1. Fe2Mn (P-3m1): DFT (r2SCAN) net spin moment 1.90 Bohr magnetons per atom
2. 2H-BaMnO3 (P63/mmc): rev-vdW-DF2+U (remark: not the ground state) maximum spin magnetic moment on a single atom 2.995 μB [experiment: ordered moment 1.31 μB (for Mn, 1.7 K, neutron powder diffraction)]
3. KZn2Ga2 (P4/nmm): rSCAN (remark: doubtful: it includes the strain energy of another functional's geometry) formation energy -0.03 eV/atom
4. AlAs4Ga3 (R3m), +1.5% uniaxial deformation along [1-100]: DFT-PBE calculated VBM–CBM gap 0.55 eV [experiment: Ga0.75Al0.25As (alloy, F-43m): band gap 1.81 eV (film, 300 K, direct, reflectivity)]
5. CInSnV (P3m1), external pressure of 0.5 GPa: vdW-DF-cx density of electronic states g(E) within roughly 0.2 eV on either side of the Fermi level 0.667 states/eV per atom, mean magnitude of the group velocity on the Fermi surface 2.856 10⁵ m/s, spin polarization P close to the Fermi level 38.54 %, maximum spin magnetic moment on a single atom 0.649 μB
6. TaW (P3m1): DFT (r2SCAN) volume per atom 17.5 Å³ per atom
7. Cu2RhPt (P3m1): DFT-PBE formation energy 0.03 eV/atom
8. CGeSi2 (Pmn21): DFT (r2SCAN) density of electronic states g(E) within roughly 0.2 eV on either side of the Fermi level 0.083 states/eV per atom
9. In3GaP4 (R3m), -1.6% biaxial strain in the (0001) plane: DFT-PBEsol electron band mass 0.07 mₑ
10. AgAuSn8 (C222): PET-OMat-S (machine-learned potential) formation energy -0.03 eV/atom
11. C6Sn (P6/mmm): DFT-PBEsol (remark: doubtful: it relaxed to a cell whose proportions differ from the given one's by over 8%) formation energy 0.25 eV/atom
12. KNi2O4Rb3 (Amm2), under biaxial strain of +2.4% in the (001) plane: SevenNet-l3i5 (machine-learned potential) volume per atom 23.7 Å³ per atom
13. NbP2Ta (Pc), under biaxial strain of -1.5% in the (001) plane: DFT-PBEsol elastic strain energy 9.353 meV/atom, mean in-plane stress (negative in compression) -6.187 GPa
14. Ge4InLa4Sn (P4/m): DFT-PBE arithmetic mean of the Voigt and Reuss shear moduli 28.75 GPa, Young's modulus E in the Hill approximation 74.18 GPa, elastic tensor component C11 79.14 GPa, elastic tensor component C12 40.55 GPa, elastic tensor component C13 47.41 GPa, elastic tensor component C33 110.2 GPa
15. AuC4CoRb4 (P-3m1): DFT (r2SCAN) net spin moment 0.04 Bohr magnetons per atom
16. Ba2O6TaTi (Fm-3m): SevenNet-l3i5 (machine-learned potential) formation energy -3.02 eV/atom
17. Pb2TiSnO6 (Pmm2): DFT-PBE volume per atom 13.8 Å³ per atom
18. ZrWTe8 (P422), +1.6% uniaxial strain along [110]: PET-OMat-S (machine-learned potential) elastic strain energy 1.101 meV/atom, uniaxial tensile stress (negative in compression) 0.703 GPa
19. orthorhombic platinum silicide (Pnma), under biaxial strain of -3.6% in the (001) plane, other dimensions fixed: DFT (r2SCAN) mean NN distance 2.393 Å, smallest first-neighbour distance of platinum 2.393 Å, distance from Pt to its farthest first-shell neighbor 2.858 Å
20. Sr2ZnMoO6 (Fm-3m), +2.25% biaxial strain in the (110) plane, other dimensions held: PBE0@PBE calculated VBM–CBM gap 4.70 eV [experiment: unstrained Sr2ZnMoO6 (I4/m): band gap 2.7 eV (powder, diffuse reflectance)]
21. AgBP2S6, nanosheet, biaxial in-plane strain ε = +0.75%: DFT-PBE electron band mass 0.67 mₑ
22. cotunnite hafnium oxide, under biaxial strain of -1% in the (010) plane: DFT-PBE (remark: without LO-TO splitting) ω_max(Γ) 691 1/cm [experiment: unstrained HfO2 (P21/c): highest zone-centre phonon 773 cm⁻¹ (Raman scattering)]
23. AlPO4 (I-4), -1.2% uniaxial strain along [110]: HSE06@PBE calculated VBM–CBM gap 7.59 eV [experiment: unstrained AlPO4 (phase not stated): optical gap 8.1 eV]
24. CoFe (Pm-3m), +2% uniaxial strain along [111], other dimensions held: DFT-PBEsol density of electronic states g(E) within roughly 0.2 eV on either side of the Fermi level 0.746 states/eV per atom, spin polarization P close to the Fermi level -63.10 %, maximum spin magnetic moment on a single atom 2.717 μB, elastic strain energy 4.885 meV/atom, uniaxial tensile stress (negative in compression) 7.374 GPa [experiment: unstrained CoFe (ordered CsCl type, Pm-3m): ordered moment 3.05 μB (for Fe, approximate)]
25. CsCl-type AlRu, -3% uniaxial deformation along [111], cell otherwise fixed: DFT (LDA) density of electronic states g(E) within roughly 0.2 eV on either side of the Fermi level 0.719 states/eV per atom, mean magnitude of the group velocity on the Fermi surface 6.001 10⁵ m/s, elastic strain energy 16.08 meV/atom, uniaxial tensile stress (negative in compression) -14.36 GPa
26. MoSTe (R3m), under biaxial strain of +3.6% in the (0001) plane: HSE06@PBE calculated minimum direct band gap 1.709 eV
27. CaGeO2Pb5Sn (Amm2): DFT-PBEsol volume per atom 24.0 Å³ per atom
28. HfO8Ti2Zr (Cmm2): DFT (r2SCAN) direction-averaged hole mass mh (harmonic mean) 2.491 mₑ
29. Heusler Ni2SnV: TPSS (remark: not the ground state) net spin moment 0.15 Bohr magnetons per atom
30. A-site-ordered perovskite CaCu3O12V4: DFT-PBE net spin moment 0.03 Bohr magnetons per atom
31. BaCd2P2 (P-3m1): GW (G0W0 from PBE) calculated VBM–CBM gap 1.14 eV [experiment: band gap 1.51 eV (extrapolated with Varshni's formula, for 0 K, by photoluminescence)]
32. NSiVW (Pmm2): r2SCAN+rVV10 (remark: doubtful) density of electronic states g(E) within roughly 0.2 eV on either side of the Fermi level 0.527 states/eV per atom, mean magnitude of the group velocity on the Fermi surface 2.909 10⁵ m/s